We ran DFT-PBE on BiTeTh [No. 139] and found that its cell volume per atom is 31.4 Å³ per atom.
We ran DFT-PBE on Fe4Ga4Mn4Y [No. 139] and found that its cell volume per atom is 14.0 Å³ per atom.
When TlAlCr2O8 [C2/m] is calculated with r2SCAN+rVV10, the cell volume per atom is 14.4 Å³ per atom.
We ran DFT-PBE on Co2Nb3Si3 [No. 63] and found that its cell volume per atom is 14.0 Å³ per atom.
When Ca2FeTaO6 [Fm-3m] is calculated with r2SCAN+U, the cell volume per atom is 12.1 Å³ per atom.
We ran DFT-r2SCAN on BrFPb [No. 12] and found that its cell volume per atom is 26.2 Å³ per atom. When BrFPb (P4/nmm) is measured, the volume is 22.10 Å³/atom (diffraction).
We ran DFT-PBEsol on Ge2LaPdSn [No. 99] and found that its cell volume per atom is 21.4 Å³ per atom.
We ran r2SCAN+U on Co2O8Pt3 [No. 166] and found that its cell volume per atom is 11.7 Å³ per atom.
When F6FeIn [No. 148] is calculated with DFT-r2SCAN, the cell volume per atom is 13.6 Å³ per atom.
When F4NaY [No. 1] is calculated with DFT-r2SCAN, the cell volume per atom is 12.0 Å³ per atom.
When AlNiSc4Si4 [No. 38] (spin polarisation off) is calculated with DFT-r2SCAN, the cell volume per atom is 16.8 Å³ per atom.
When BeBiNi2 [No. 129] is calculated with r2SCAN+rVV10, the cell volume per atom is 14.9 Å³ per atom.